rock-salt MgSe in Fm-3m, (110) surface, 9.7 Å film by HSE06 -> electron affinity 3.73 eV
(100)-oriented CrTaO4 surface in Pmn2_1, t_film = 4.5 Å by MACE-MPA-0 (machine-learned potential) -> surface energy 1.38 J m-2
Mn in Fm-3m, substitutional Ni (NiMn), substituted fraction x = 1/27 by PBE (remark: doubtful: it includes the strain energy of another functional's geometry) -> substitution energy 0.06 eV
InAl3As4 in I4/mmm by PBEsol -> calculated band gap 0.00 eV
alpha-Ge3N4, In replacing Ge (InGe) (site 2 of 2), substituted fraction x = 1/12 by PBEsol (remark: doubtful) -> net μ_spin per cell 0.500 μ_B, highest spin magnetic moment among all atomic sites 0.149 μ_B
(010)-oriented ordered Sn0.5Si0.5O2 surface in Cmmm, t_film = 13.0 Å by HSE06@PBE -> calculated band gap 3.09 eV
A15 Nb3Pb in Pm-3n, Al replacing Pb (AlPb), substituted fraction x = 1/8 by PBEsol -> substitution energy -1.01 eV
VTaO4 in I-4m2 by AM05 -> net spin moment 0.32 μB/atom
Al3FeCo2Ni2 in I4mm by PBE (remark: doubtful: it includes the strain energy of another functional's geometry) -> ΔE_mix vs. P4/mmm Fe2CoNi and P4/mmm Al2CoNi -13.59 meV atom⁻¹
(001)-oriented MnWO4 surface in P2/c, t_film = 5.0 Å by PBEsol -> electron affinity 4.18 eV
WSSe in R3m, ultrathin sheet, thickness 1 layer by PBE -> calculated minimum direct energy gap 1.815 eV [observed: WSSe (alloy, P63/mmc): optical gap 1.77 eV (1 layer, micro-photoluminescence peak)]
Na4BaS2Br2 in P4/mmm by HSE06 -> calculated widest band gap in the vicinity of the Fermi level 3.185 eV, calculated E_LUMO − E_HOMO 3.185 eV
hP12-WB2 in P63/mmc, Cl substituting for B (site 1 of 3), 1 in 32 by PBEsol -> near-Fermi-level density of states (DOS, window half-width ≈ 0.4 eV) 0.304 states/eV per atom
(010)-oriented Mg5Cd surface in C2/m, t_film = 9.5 Å by PBE -> nearest-neighbor distance averaged over all atoms 3.075 Å, film thickness t from the outermost nuclear positions 7.803 Å, shortest interatomic distance 3.062 Å
PaSb2, (100)-oriented film, t ≈ 9 Å, outermost Sb atoms replaced with As by HSEsol -> calculated minimum direct energy gap 0.560 eV
ordered CsPbCl1.5I1.5 in Pmmm by LDA -> directional harmonic mean hole mass ⟨1/mh*⟩⁻¹ 0.141 m_0